Compound & Symmetry & System & observed & Theory & Remark & Result \\
\hline
PtTa & P4/nmm, no. 129 & Pd_Pt center, 1 of 16 replaced & - & PBEsol & - & density of states within about 0.4 eV of the Fermi level 0.507 states/eV per atom \\
Ag₆Au₇ & R3̄m, no. 166 & Cd_Ag center (16-fold site), 1 of 24 replaced & - & r2SCAN & - & substitution energy -0.34 eV \\
BInP₂ & P3m1, no. 156 & Ga_In center (site 1 of 2), 1 of 8 replaced & - & HSE06 & - & density of states within about 0.4 eV of the Fermi level 0.043 states/eV per atom \\
Ag₂Al₉Cu & P3̄, no. 147 & Agᵢ× center, relative to the pure elements, supercell of 36 atoms & - & PET-OMat-S (machine-learned potential) & - & formation energy 0.55 eV \\
elemental bismuth-I & - & Y_Bi center, 1 of 32 replaced & - & PBEsol & - & substitution energy -1.03 eV \\
CaGa₄O₇ & C2/c, no. 15 & Hg_Ga center (site 2 of 2), 1 of 8 replaced & - & r2SCAN & - & substitution energy 6.42 eV \\
MgO₂Zn(100) surface & Pmmn, no. 59 & 9.0 Å slab & - & HSE06 & - & electron affinity 3.45 eV \\
As₃Nb₄P₃Ta₂ & P1, no. 1 & Zr_Nb center (site 3 of 4), 1 of 16 replaced & - & PET-OMat-S (machine-learned potential) & - & substitution energy -0.69 eV \\
IrRhSi₂Zn₄(112̄0) surface & P6̄m2, no. 187 & 6.0 Å slab & - & HISS & - & calculated band gap 0.00 eV \\
Mg₂Se₃Te₂Zn₃ & Cm, no. 8 & - & - & PBEsol+D3(BJ) & - & calculated widest gap near the Fermi level 1.476 eV; calculated gap between filled and empty levels 1.476 eV \\
Al₄Co₂CuRu & I4/mmm, no. 139 & V_Ru× center, relative to the pure elements, supercell of 32 atoms & - & vdW-DF2 & - & formation energy 1.20 eV \\
Ca5Ga3 & Fmmm & Na substituting for Ca (4-fold site), 1 in 20 & - & HSE12s & - & density of states within about 0.4 eV of the Fermi level 0.589 states/eV per atom \\
Al₈PdTi₂ & P4/mmm, no. 123 & V_Al× center (site 1 of 3), supercell of 44 atoms & - & HISS & - & density of states within about 0.4 eV of the Fermi level 0.333 states/eV per atom \\
Au₂Ca₂Zn(100) surface & P4/mbm, no. 127 & 3.7 Å slab & - & r2SCAN & - & work function 2.81 eV \\
Fe₄NiPt(110) surface & Pmmm, no. 47 & 8.3 Å slab & - & PBEsol & doubtful & density of states within about 0.2 eV of the Fermi level 1.081 states/eV per atom; spin polarisation near the Fermi level -69.47 % \\
Ga₂SeTe & P3m1, no. 156 & two-dimensional crystal, number of layers: 3 & GaTe0.5Se0.5 (alloy, monoclinic, C2/m): band gap = 1.8 eV (nanostructure, photoluminescence) & PBE0@PBE & - & calculated band gap 1.90 eV \\
Pd₅Sn(100) surface & C2/m, no. 12 & 12.4 Å slab & - & HSE06 & - & work function 4.64 eV \\
Al₂Si₂Tb & P3̄m1, no. 164 & - & volume = 20.00 Å³/atom (diffraction) & SevenNet-l3i5 (machine-learned potential) & - & volume 20.3 Å³ per atom \\
Mg3YRhNi7 & Cm & Ca substituting for Mg (next to 1 Mg, 9 Ni, 3 Rh and 3 Y), 1 in 9 & - & AM05 & doubtful: it includes the strain energy of another functional's geometry & substitution energy 0.17 eV \\
BaCsFTe & P4/nmm, no. 129 & - & - & PBEsol & - & shear modulus (Hill average) 12.12 GPa; Young's modulus (Hill average) 31.53 GPa; elastic constant C11 38.62 GPa; elastic constant C12 17.93 GPa; elastic constant C13 19.72 GPa; elastic constant C33 46.88 GPa \\
AlIn₇ & Fm3̄m, no. 225 & - & - & MS1 & doubtful & density of states within about 0.4 eV of the Fermi level 0.553 states/eV per atom \\
Al₃Pt₂Ru₂Ti(110) surface & P4mm, no. 99 & 10.9 Å slab & - & r2SCAN & - & density of states within about 0.2 eV of the Fermi level 0.421 states/eV per atom \\
Sc2Al3Ge2 & C2/m & - & - & r2SCAN & - & lattice constant a 9.748 Å; lattice constant b 3.938 Å; lattice constant c 6.490 Å; density 4.258 g/cm³; mean distance to the nearest neighbour 2.617 Å; β of the conventional cell 98.22 ° \\
FeCo4Pd3B8 & P1 & - & - & r2SCAN & - & calculated band gap 0.00 eV \\
BrCuINa & P3m1, no. 156 & - & - & HISS & - & calculated band gap 3.42 eV \\
Ni₄Sn₂Sr(101) surface & I4/mcm, no. 140 & 10.9 Å slab & - & PBEsol & - & density of states within about 0.2 eV of the Fermi level 0.750 states/eV per atom \\
Hf6RhSn2 & P-62m & - & - & HISS & - & density of states within about 0.4 eV of the Fermi level 0.553 states/eV per atom \\
Ba₂CaS₃(100) surface & Immm, no. 71 & 8.6 Å slab & - & N12-SX & - & electron affinity 1.35 eV \\
C₅HfTi₄(110) surface & I4/m, no. 87 & 9.8 Å slab & - & HSE06 & - & calculated band gap 0.00 eV \\
BaPtTi & P4/nmm, no. 129 & - & - & PBEsol & - & calculated band gap 0.00 eV \\
NbO₄V(110) surface & C2/m, no. 12 & 11.0 Å slab & - & PBEsol & - & net magnetic moment 0.33 μB per atom \\
IrRu₂W & Cmcm, no. 63 & - & - & HSE06 & - & formation energy -0.31 eV per atom \\